Simulation summary

tetragonal Al₂Ru₃Mo (P4/mmm, no. 123) was studied in LDA, where its electronic DOS in a window of about ±0.2 eV centered on the Fermi energy equals 0.648 states/eV per atom.

tetragonal AgSc₄Mg (P4/mmm, no. 123) was studied in PBEsol, where its ΔHf equals -0.08 eV atom⁻¹.

the orthorhombic RuB₂(100) surface (Pmmn, no. 59) (thickness t = 5.7 Å) was studied in r²SCAN, where its theoretical band-gap energy equals 0.00 eV. In experiments on bulk RuB2 (Pmmn), the band gap is 0 eV (a metal, no gap).

Within WC, a neutral Al monovacancy in tetragonal AlAu₃Mn₂ (P4mm, no. 99) (supercell size: 24 atoms) is found to have an electronic DOS in a window of about ±0.4 eV centered on the Fermi energy of 0.373 states/eV per atom, a DOS spin polarization near EF of -17.43 %, a cell spin magnetic moment of 33.68 μB and a highest spin magnetic moment among all atomic sites of 4.234 μB.

A neutral Co vacancy (site 2 of 2) in SrCo4O8 (R-3m) (26-atom cell, from the pure elements) was studied in r2SCAN+rVV10 (remark: doubtful: it includes the strain energy of another functional's geometry), where its formation energy E_f equals 5.64 eV.

Within PBEsol, the (100) surface of Mn3Pd7 (C2/m) (20.3 Å film) (remark: not the ground state) is found to have a theoretical band-gap energy of 0.00 eV.

Within r2SCAN+SOC, Sc4Hf3ZrN8 (R-3m) is found to have an electronic DOS in a window of about ±0.4 eV centered on the Fermi energy of 0.223 states/eV per atom.

Within r²SCAN, a Li-on-Ta substitution in M-type TaLuO₄ (site fraction 1/4) is found to have a cell spin magnetic moment of 4 μB and a highest spin magnetic moment among all atomic sites of 0.773 μB.

the tetragonal Fe₃Mn(100) surface (I4/mmm, no. 139) (thickness t = 5.1 Å) was studied in PBEsol (remark: doubtful), where its electronic DOS in a window of about ±0.2 eV centered on the Fermi energy equals 1.249 states/eV per atom, its DOS spin polarization near EF equals -37.75 % and its highest spin magnetic moment among all atomic sites equals 3.440 μB.

tetragonal IrLaGe₂Si (I4mm, no. 107) was studied in SevenNet-0 (machine-learned potential), where its bulk modulus B equals 124 GPa.

Within PBEsol, the tetragonal InAg₃(100) surface (I4/mmm, no. 139) (thickness t = 6.2 Å) is found to have a theoretical band-gap energy of 0.00 eV.

ZrTiB4 (P6/mmm) was studied in r²SCAN, where its electronic DOS in a window of about ±0.2 eV centered on the Fermi energy equals 0.120 states/eV per atom.

triclinic In₄Cu₄Te₃SeS₄ (P1, no. 1) was studied in vdW-DF2, where its cell volume per atom equals 28.1 Å^3/atom.

The neutral H interstitial in monoclinic Nb₅Ta₃As₃P₅ (Cm, no. 8) (vs. pure elements, 32 atoms/cell) was studied in HSE06 (remark: doubtful: it includes the strain energy of another functional's geometry), where its formation energy E_f equals -0.09 eV.

the orthorhombic Ga₃In₂As₃Sb₂(100) surface (Imm2, no. 44) (thickness t = 6.3 Å) was studied in HSE06 (remark: doubtful: it includes the strain energy of another functional's geometry), where its surface energy γ equals 0.52 J m-2.

A vanadium-on-W substitution in rhombohedral MoW₂Ta₂ (R3̄m, no. 166) (site fraction 1/14) was studied in HSE06, where its substitutional energy equals 0.25 eV.

A Ca-on-Mg substitution in tetragonal BiIn₉Mg₂ (P4/mmm, no. 123) (site fraction 1/4) was studied in MACE-MPA-0 (machine-learned potential), where its substitutional energy equals -1.06 eV.

CoCu2 (Fm-3m) was studied in PBEsol, where its electronic DOS in a window of about ±0.2 eV centered on the Fermi energy equals 1.796 states/eV per atom, its mean Fermi velocity ⟨vF⟩ equals 1.541 10⁵ m/s, its DOS spin polarization near EF equals -79.16 % and its highest spin magnetic moment among all atomic sites equals 1.467 μB.

Within r²SCAN, triclinic PtIrRaSe₅O (P1, no. 1) is found to have a cell volume per atom of 25.8 Å^3/atom.

An I-on-Se substitution in NiAs-type TiSe (site fraction 1/18) was studied in PBEsol, where its substitutional energy equals 2.10 eV.

A Zn-on-Al substitution (11-fold site) in trigonal Al₃Pt₂ (P3̄m1, no. 164) (site fraction 1/27) was studied in BEEF-vdW, where its electronic DOS in a window of about ±0.4 eV centered on the Fermi energy equals 0.207 states/eV per atom.

Within r²SCAN, the hexagonal Ga₃NiRh₂Zr₃(101̄0) surface (P6̄2m, no. 189) (thickness t = 18.5 Å) is found to have an electronic DOS in a window of about ±0.2 eV centered on the Fermi energy of 0.555 states/eV per atom.

Within HSEsol, the trigonal IrNaRb₂Cl₆(112̄0) surface (P3̄m1, no. 164) (thickness t = 7.0 Å) is found to have an ionization potential (IP) of 6.34 eV.

the monoclinic Sc₆Sb₅Se(010) surface (C2/m, no. 12) (thickness t = 12.2 Å) was studied in PBEsol, where its work function equals 4.24 eV.

tetragonal Zn₂Rh₄TiGe (P4/mmm, no. 123) was studied in r2SCAN+SOC, where its electronic DOS in a window of about ±0.4 eV centered on the Fermi energy equals 0.319 states/eV per atom.

the monoclinic ordered Ba₀.₅Sr₁.₅Cu(110) surface (C2/m, no. 12) (thickness t = 12.5 Å) was studied in PBEsol, where its surface energy γ equals 0.59 J m-2.

Within PBEsol, tetragonal Ga₂In₂BAs₅ (I4̄m2, no. 119) is found to have a theoretical electronic gap between occupied and empty levels of 0.000 eV.

the trigonal Al₂In₂P₃As(112̄0) surface (P3m1, no. 156) (thickness t = 4.0 Å) was studied in PBEsol, where its EA equals 3.74 eV.

A neutral Zr vacancy (8-fold site) in ZrNiAuAl (P-6m2) (32-atom cell, from the pure elements) was studied in r2SCAN+SOC (remark: doubtful: it includes the strain energy of another functional's geometry), where its formation energy E_f equals 3.37 eV.

the hexagonal CoRu₇(112̄0) surface (P6̄m2, no. 187) (thickness t = 5.4 Å) was studied in r²SCAN (remark: doubtful), where its net spin moment equals 0.44 Bohr magnetons per atom.

the hexagonal WV₂(101̄0) surface (P6₃/mmc, no. 194) (thickness t = 8.5 Å) was studied in r2SCAN+SOC, where its surface energy γ equals 3.12 J m-2.

Within MACE-MPA-0 (machine-learned potential), Mo substituting for Nb (next to 2 As and 4 P) in TaNbAsP (P1) (1 in 12) is found to have a substitutional energy of 0.97 eV.